DFT results

Within PBE, the (001) surface plane of tetragonal CuAuSn (I4/mmm, #139) (6.5 Å film) (remark: doubtful) is found to have a D(E) averaged from about 0.2 eV below to about 0.2 eV above E_F of 0.325 states/eV per atom.
Within LDA, a two-dimensional (2D) nanosheet of rhombohedral Zr2TiS3Se3 (R3, #146) (1 layer) (remark: doubtful: it includes the strain energy of another functional's geometry) is found to have an E_f of -1.4 eV per atom.
Within r2SCAN, Bi substituting for S (BiS) (site 1 of 4) in hexagonal W3MoS8 (P-6m2, #187) (1 in 24) is found to have a calculated maximum bandgap in the neighbourhood of the Fermi energy of 0.280 eV and a calculated HOMO-LUMO gap of 0.000 eV. Measurements on Mo0.25W0.75S2 (alloy, P63/mmc) find an optical gap of 1.9 eV (1 layer, reflectance contrast at room temperature).
hexagonal NbWS2Se2 (P-6m2, #187) was studied in PBE (remark: doubtful: it includes the strain energy of another functional's geometry), where its E_f equals -0.8 eV per atom.
The (010) surface plane of monoclinic InGa2AlP4 (Cm, #8) (5.9 Å film) was studied in r2SCAN, where its mean nearest-neighbour (NN) spacing equals 2.351 Å, its vertical distance between the film's topmost and bottommost nuclei equals 4.463 Å and its min. internuclear distance equals 2.294 Å.
Within LDA, B substituting for Si (BSi) (site 2 of 3) in monoclinic Ge7Si3 (Cm, #8) (1 in 9) is found to have a substitutional energy of 0.9 eV.
cubic Sr2TiSnO6 (Fm-3m, #225) was studied in PET-MAD-S 1.6 (machine-learned potential), where its volume per atom equals 13 Å^3/atom.
Within HSE06@PBE, rhombohedral ZnSiN2 (zinc silicon nitride) (R3m, #160) is found to have a calculated VBM–CBM gap of 2.3 eV.
Within PBEsol, the (010) surface plane of orthorhombic InGaAlAs3 (Imm2, #44) (8.3 Å film) is found to have a VBM depth below vacuum of 5.0 eV.
Within rev-vdW-DF2, tetragonal sodium niobate (P4/mbm, #127) is found to have a calculated VBM–CBM gap of 1.6 eV. Experimentally, NaNbO3 (Pbcm) has a band gap of 3.4 eV (photoconductivity).
Within r2SCAN, a neutral Nb vacancy in AlB2-type NbB2 (P6/mmm) (24-atom cell, Nb-rich) is found to have a defect formation enthalpy ΔH_f of 1.9 eV.
Within HSE06, a (10-10)-oriented slab of AlAs (aluminum arsenide) (about 14 Å thick) is found to have an electron affinity (EA) of 3.7 eV.
Within PBEsol, the (11-20) surface plane of rhombohedral InGaZnO4 (IGZO) (R3m, #160) (6.6 Å film) is found to have a surface formation energy of 1.1 J m⁻².
Within PBE, the (11-20) surface of ScAlO3 (R3c) (7.6 Å film) is found to have a VBM depth below vacuum of 6.7 eV.
The (100) surface plane of tetragonal BaBiO2Br (I4mm, #107) (4.1 Å film) was studied in PBE (remark: doubtful: it includes the strain energy of another functional's geometry), where its surface formation energy equals 0.3 J m⁻².
The (110) surface of TaC (F-43m) (10.1 Å film) was studied in PET-OMat-S (machine-learned potential), where its surface formation energy equals 2.0 J m⁻². Experimentally, TaC (phase not stated) has a mean surface energy of 1.29 J/m² (1373 K).